We ran PBE on Sc2GaN3 (P-3m1) and found that its a is 3.161 Å, its c lattice constant is 7.588 Å, its density is 5.100 g/cm³, its mean NN distance is 2.210 Å, its shortest Sc nearest-neighbour distance is 2.229 Å and its longest Sc bond length in the first coordination shell is 2.250 Å.

When BaSrMo2O6 (P4/mmm, No. 123) is calculated with PBEsol, the a is 3.988 Å, the c lattice constant is 7.972 Å, the density is 6.716 g/cm³, the mean NN distance is 2.149 Å, the shortest O nearest-neighbour distance is 1.963 Å and the longest O bond length in the first coordination shell is 2.023 Å.

We ran PBE on Y2C2N4O (C2/c) (-0.5% biaxial strain in the (001) plane) and found that its a is 12.80 Å, its unit cell dimension b is 5.886 Å, its c lattice constant is 5.889 Å, its density is 4.223 g/cm³, its mean NN distance is 1.587 Å and its shortest C nearest-neighbour distance is 1.231 Å.

We ran PBEsol on Ti2TaCu3 (P3m1, No. 156) (at 5 GPa) and found that its a is 2.704 Å, its c lattice constant is 13.22 Å, its density is 9.268 g/cm³, its mean NN distance is 2.626 Å, its shortest Ti nearest-neighbour distance is 2.652 Å and its longest Ti bond length in the first coordination shell is 2.951 Å.

When Ag3Cu3Sn2 (Pmm2, No. 25) (-1.5% (100) biaxial strain) is calculated with PBEsol, the a is 4.569 Å, the unit cell dimension b is 5.714 Å, the c lattice constant is 4.883 Å, the density is 9.791 g/cm³, the mean NN distance is 2.718 Å and the shortest Sn nearest-neighbour distance is 2.695 Å.

We ran r²SCAN on a freestanding sheet of WMo3SSe7 and found that its a is 3.302 Å, its unit cell dimension b is 11.43 Å, its mean NN distance is 2.499 Å, its height difference Δz between the highest and lowest atoms is 3.402 Å, its shortest Se nearest-neighbour distance is 2.527 Å and its longest Se bond length in the first coordination shell is 2.545 Å.

When PbSiCSn (P3m1) is calculated with rev-vdW-DF2, the a is 3.356 Å, the c lattice constant is 26.51 Å, the density is 7.051 g/cm³ and the mean NN distance is 2.340 Å.

When TlSe (P63/mmc) (+0.5% biaxial strain in the (0001) plane) is calculated with r²SCAN, the a is 5.151 Å, the c lattice constant is 5.826 Å, the density is 7.028 g/cm³, the mean NN distance is 2.913 Å, the shortest Se nearest-neighbour distance is 2.913 Å and the longest Se bond length in the first coordination shell is 2.974 Å. In experiments on unstrained TlSe (tetragonal, I4/mcm), the density is 8.2 g/cm³.

We ran PBE on Na5MnO4 (Pmn21, No. 31) (ferromagnetically ordered) and found that its a is 7.835 Å, its unit cell dimension b is 6.051 Å, its c lattice constant is 5.864 Å, its density is 2.794 g/cm³ and its mean NN distance is 2.110 Å.

When Sc5InN6 (P2/m, No. 10) is calculated with PBE, the a is 5.575 Å, the unit cell dimension b is 3.223 Å, the c lattice constant is 7.873 Å, the density is 4.973 g/cm³, the mean NN distance is 2.250 Å and the ∠(a, c) of the conventional cell is 90.29 degrees.

We ran PBEsol on TlCu4Se3 (P4/mmm) (-1% uniaxial strain along [001]) and found that its a is 3.848 Å, its c lattice constant is 9.999 Å, its density is 7.798 g/cm³, its mean NN distance is 2.536 Å, its shortest Tl nearest-neighbour distance is 3.337 Å and its longest Tl bond length in the first coordination shell is 3.337 Å. When unstrained TlCu4Se3 (P4/mmm) is measured, a = 3.976 Å (300 K, powder X-ray diffraction).

When MnPd (C2/m, No. 12) (at 12 GPa) is calculated with PBEsol, the a is 4.485 Å, the unit cell dimension b is 2.803 Å, the c lattice constant is 4.378 Å, the density is 10.23 g/cm³, the mean NN distance is 2.599 Å and the shortest Pd nearest-neighbour distance is 2.599 Å.

When NbN (I41md) (-1.5% biaxial strain in the (001) plane) is calculated with PBE, the a is 2.867 Å, the c lattice constant is 10.40 Å, the density is 8.306 g/cm³, the mean NN distance is 2.200 Å, the shortest N nearest-neighbour distance is 2.200 Å and the longest N bond length in the first coordination shell is 2.259 Å. In experiments on unstrained NbN (hexagonal), the density is 8.4 g/cm³.

When Ru4CoNiAl6 (Cmmm, No. 65) (-1% (001) biaxial strain) is calculated with PBEsol, the a is 4.074 Å, the unit cell dimension b is 12.23 Å, the c lattice constant is 6.043 Å, the density is 7.541 g/cm³, the mean NN distance is 2.509 Å and the shortest Ni nearest-neighbour distance is 2.537 Å.

When Y2AuNiO6 (P21/c, No. 14) is calculated with PBE+U, the a is 5.386 Å, the unit cell dimension b is 5.979 Å, the c lattice constant is 9.257 Å and the ∠(a, c) of the conventional cell is 125.5 degrees.

We ran PBE on Mg2TiGeO6 (R3, No. 146) (+1.6% (0001) biaxial strain) and found that its a is 5.144 Å, its c lattice constant is 13.79 Å, its density is 4.181 g/cm³, its mean NN distance is 1.933 Å, its shortest Ge nearest-neighbour distance is 1.883 Å and its longest Ge bond length in the first coordination shell is 2.032 Å.